We ran GGA-PBE on tetragonal BaPbRu2O6 (space group I-42m) (at the lattice parameters of SrPbRu2O6) and found that its net spin moment is 0.4 μ_B/atom.
We ran GGA-PBE on tetragonal VTaO4 (space group I41md) and found that its cell volume per atom is 11 Å³ per atom.
We ran GGA-PBE on tetragonal Li2BiSbO6 (space group P4/m) (under 6 GPa pressure) and found that its a is 5.448 Å, its lattice parameter c is 4.007 Å, its density is 6.153 g/cm3 and its avg. NN distance rNN is 2.064 Å.
We ran GGA-PBEsol on monoclinic Pt2Pd2GeSi3 (space group Pm) (-2.25% uniaxial strain parallel to [010]) and found that its density of states within about 0.2 eV of the Fermi energy is 0.288 states/eV per atom, its strain energy Es is 2.121 meV atom⁻¹ and its uniaxial stress (+ tensile, − compressive) is -1.960 GPa.
We ran GFN1-xTB (tight binding) on trigonal ZrSi7C8 (space group P3m1) and found that its cell volume per atom is 12 Å³ per atom.
We ran DFT-LDA on cubic Li3Ga (space group Fm-3m) (-1% uniaxial strain parallel to [111]) and found that its density of states within about 0.2 eV of the Fermi energy is 0.405 states/eV per atom and its mean carrier speed at the Fermi energy is 7.934 10⁵ m/s.
In the lab, unstrained ReB2 (P63/mmc) shows a volume of 9.08 Å³/atom (diffraction). We ran GGA-PBEsol on hexagonal ReB2 (-1% uniaxial strain parallel to [1-100]) and found that its cell volume per atom is 9 Å³ per atom.
We ran GGA-PBEsol on orthorhombic Sc2NbO5 (space group Cmc21) and found that its density of states within about 0.4 eV of the Fermi energy is 0.362 states/eV per atom.
When BaSrZrTiO6 (space group F-43m) is calculated with r²SCAN, the calculated band gap Eg is 2.9 eV.
We ran DFT-LDA on monoclinic Cs2AlGaS4 (space group C2) ((001) plane strained biaxially by -2.4%) and found that its calculated band gap Eg is 3.0 eV.
Experimentally, unstrained CoPd (phase not stated) has an ordered moment of 2 μB (for Co, neutron diffraction). When rhombohedral CoPd (space group R-3m) (biaxially strained by +1.5% in the (10-10) plane, cell otherwise fixed) is calculated with WC, the density of states within about 0.2 eV of the Fermi energy is 1.151 states/eV per atom, the mean carrier speed at the Fermi energy is 3.430 10⁵ m/s, the spin polarisation in the vicinity of the Fermi level is -74.58 % and the largest atomic spin magnetic moment is 1.953 μB.
When Cs6OBr4 (space group R-3c) (-1.5% biaxial strain in the (10-10) plane) is calculated with PBE0, the calculated band gap Eg is 3.8 eV.